Compound; Symmetry; System; Method; Remark; Result; experiment
Li5SbTe; No. 109; -; r²SCAN+rVV10; -; energy of formation -0.9 eV per atom; -
Mo-Cu-Zn-Al compound Mo6Cu3Zn2Al13; No. 47; (312) face; r²SCAN; -; work function 4.5 eV; -
zinc iron oxide ZnFe7O12; No. 2; -; r²SCAN+U; -; "largest atomic moment 3.89 μB; magnetisation 0.23 T; lead of parallel spins over the best other order -198.7 meV per magnetic atom"; -
palladium platinum bismuth antimonide Pd2PtBi2Sb; No. 194; neutral Pt vacancy (V_Pt), Pt-rich limit; r²SCAN+rVV10; -; defect formation energy 0.6 eV; -
tantalum aluminum carbide Ta3Al2C2; No. 166; -; r²SCAN; -; energy of formation -0.5 eV per atom; -
magnesium mercury zinc telluride MgHg2ZnTe4; No. 121; -; r²SCAN+rVV10; -; volume 33 Å³ per atom; -
rutile germanium dioxide; No. 136; Ga at the Ge position (Ga_Ge); the study of a defect (r²SCAN, against HSE06's band edges, with one trapped carrier's self-interaction removed); -; defect's formation energy in mid-gap, under the growth that favours it 0.69 eV; -
anatase-type zirconia; No. 141; -; r²SCAN0; -; volume 14 Å³ per atom; ZrO2 (P21/c): volume = 11.74 Å³/atom (diffraction)
rubidium sodium bismuth telluride RbNa2BiTe3; No. 198; -; r²SCAN+rVV10; -; "density 4.89 g/cm³; energy above competing phases 46 meV/atom; cohesive energy 2.72 eV/atom"; -
Fe-Ga compound Fe8Ga; No. 148; (3-1-21) face; r²SCAN; -; work function 4.0 eV; -
CdSiAsP; No. 24; -; r²SCAN+rVV10; -; energy of formation -0.2 eV per atom; -
ZnV2O4(OH)2; No. 62; -; r²SCAN; -; energy of formation -2.0 eV per atom; -
magnesium thallium arsenide MgTlAs; No. 11; -; r²SCAN; -; volume 26 Å³ per atom; -
Ba-Ta-Ru compound BaTa16Ru9; No. 129; -; r²SCAN; the magnetic order is undecided; net moment 0.0 μB per atom; -
niobium molybdenum oxide Nb2MoO8; No. 1; -; r²SCAN; -; "density 4.39 g/cm³; energy above competing phases 14 meV/atom; cohesive energy 6.33 eV/atom"; -
Sc-Cu-Al compound Sc2CuAl; No. 225; (311) face; r²SCAN; -; surface energy 1.6 J/m²; -
GdAgMg8Hg22Te32; No. 8; -; r²SCAN+rVV10; the magnetic order is undecided; "largest atomic moment 7.05 μB; magnetisation 0.04 T; lead of parallel spins over the best other order 0.0 meV per magnetic atom"; -
titanium copper phosphide Ti2Cu2P3; No. 166; (01-18) face; r²SCAN; -; surface energy 0.8 J/m²; -
Na5Mg10In4GaTe20; No. 31; -; r²SCAN+rVV10; -; volume 35 Å³ per atom; -
BCN; Cc; -; r²SCAN; -; bulk modulus 134 GPa; -
CaMg3Te4; R-3m; -; r²SCAN; -; net moment 0.0 μB per atom; -
zinc palladium oxide ZnPdO3; No. 148; -; r²SCAN; -; volume 11 Å³ per atom; -
rhodium indium phosphide Rh2InP2; No. 139; -; r²SCAN+rVV10; -; volume 19 Å³ per atom; -
BaHgS2; Pa-3; neutral Hg vacancy, Hg-rich; r²SCAN+rVV10; -; defect formation energy 3.1 eV; -
tantalum niobium molybdenum boride TaNbMo2B4; No. 6; -; RPBE; -; adsorption energy of N by RPBE -1.36 eV; -
Hf5MnGa3; P63/mcm; -; r²SCAN; the magnetic order is undecided; "largest atomic moment 0.55 μB; magnetisation 0.01 T; size of the spin polarisation at Fermi level 7 %; lead of parallel spins over the best other order 0.0 meV per magnetic atom"; -
NaMgSF; No. 62; -; r²SCAN; -; net moment 0.0 μB per atom; -
tin vanadium bromide SnV2Br6; No. 150; -; r²SCAN+rVV10; -; "largest atomic moment 2.50 μB; magnetisation 0.00 T; lead of parallel spins over the best other order -116.2 meV per magnetic atom"; -
thallium molybdenum oxide Tl4MoO5; No. 82; -; r²SCAN; -; volume 23 Å³ per atom; -
Sc6Mg6ReAu11Sn12(100) slab; No. 6; -; RPBE; on the first side of (100), nearest to Au and Sn; energy of H2's fragments side by side in RPBE 0.07 eV; -
La-Ni-Sn compound LaNiSn; No. 62; -; r²SCAN; -; bulk modulus 70 GPa; -
nickel aluminum silicide Ni3Al2Si3; No. 160; (0001) face; RPA, on RPBE's structures; -; adsorption energy of CO in the RPA -0.31 eV; -